Q: What does r²SCAN give for Nb₂TaTiC₂N₂ (No. 166)?
A: The volume per atom is 10.9 A^3/atom.

Q: What does r²SCAN give for AlAg₂O₂ (No. 166)?
A: The volume per atom is 11.7 A^3/atom.

Task: estimate the r²SCAN+DMFT at 600 K with a fixed double counting result for tetragonal Fe₂B (No. 140).
Answer: relative resistivity variation (assumed scattering rate 1/τ → 0.1/τ) 18 % and paramagnetic-state electron thermal conductivity at 600 K from dynamical mean-field theory 19.3 W/(m K)

Q: What does strained cells' levels (r²SCAN, without spin-orbit coupling) give for Nb₃Bi₂Te₅ (No. 217) (temperature: 600, bands: hse06, carriers: holes, doping: 19)?
A: The deformation potential E_def of the valence band is 1.5 eV.

Experiment gives CuB2O4 (tetragonal, I-42d) a band gap of 4.0 eV (single crystal, optical absorption).
Task: estimate the r²SCAN+U result for CuB₂O₄ (No. 136).
Answer: theoretical minimum vertical gap between the valence and conduction bands 2.15 eV

Q: What does strained cells' levels (r²SCAN, without spin-orbit coupling) give for WYRaRbO₆ (No. 216) (temperature: 900, bands: hse06, carriers: electrons, doping: 19)?
A: The conduction-band deformation potential is 0.6 eV.

Q: What does r²SCAN, with HSE06's ε∞ give for AlTa2O6 (P42/mnm)?
A: The top of the phonon spectrum at Γ with the LO–TO correction applied is 844 1/cm and the maximum refractive index n over all polarization directions is 2.94.

Q: What does optB86b-vdW give for GaZn₂Pt₃ (No. 47)?
A: The heat of formation is -0.57 eV atom⁻¹.

Q: What does r²SCAN give for SnCa₂ (No. 62)?
A: The volume per atom is 31.9 A^3/atom.

Task: estimate the GGA-PBEsol result for Ni₂TaB₂ (No. 139).
Answer: shear modulus G 181 GPa and modulus of elasticity in tension 452 GPa

Task: estimate the r²SCAN result for ZnLu₂S₄ (No. 186) (gap: HSE06, wavelength: 400, thickness: 500).
Answer: theoretical Kane parameter Ep for the transition across the lowest direct bandgap 0.73 eV

Task: estimate the r²SCAN, from the optical spectrum result for Sc₄Ca₆Li₂O₁₁ (No. 164).
Answer: Drude plasma energy ħω_p 1.40 eV

Q: What does Boltzmann equation in r²SCAN+U give for PtNi₆O₈ (No. 225) (temperature: 300) (remark: without scattering by spins)?
A: The average κ_lat (r2SCAN+U, 300 K) is 17.2 W/(m K), the lowest directional κL at 300 K (r2SCAN+U, phonon BTE) is 17.22 W/(m K) and the κL,max/κL,min at 300 K from the r²SCAN+U phonon BTE is 1.00.

Task: estimate the r²SCAN+rVV10 result for CrVO2(OH)2 (P21/c).
Answer: heat of formation -2.04 eV atom⁻¹

Q: What does r²SCAN give for Ti₃N₂ (No. 62)?
A: The ratio of the two largest principal plasma energies (smaller/larger) is 0.75, the flat-surface solar absorptance is 41 %, the T_vis (daylight, 10 nm thick film) is 21 %, the localised surface plasmon Q factor (−ε1/ε2) for 532 nm light is 0.18, the reflectance R at λ = 532 nm is 57 % and the polarization contrast in reflectance at 532 nm is 3 points.

Q: What does r²SCAN+DMFT at 600 K with a fixed double counting give for ErFeC (P42/mmc)?
A: The relative resistivity variation (assumed scattering rate 1/τ → 0.1/τ) is 35 % and the paramagnetic-state electron thermal conductivity at 600 K from dynamical mean-field theory is 11.7 W/(m K).